{"formula": "TiTaWCo9", "sg": "#156", "xc": "DFT (r2SCAN)", "formation energy [eV per atom]": -0.03}
{"formula": "Cu2ZnSnS4", "sg": "#82", "xc": "DFT (LDA)", "formation energy [eV per atom]": -0.60, "expt.": "formation enthalpy = -467.6 kJ/mol, or -0.6058 eV/atom"}
{"formula": "BiPbAsI2", "sg": "P-6m2", "xc": "r²SCAN+rVV10", "formation energy [eV per atom]": -0.24}
{"formula": "HfWS2Se2", "case": "2D slab", "xc": "DFT-PBEsol", "formation energy [eV per atom]": -0.90}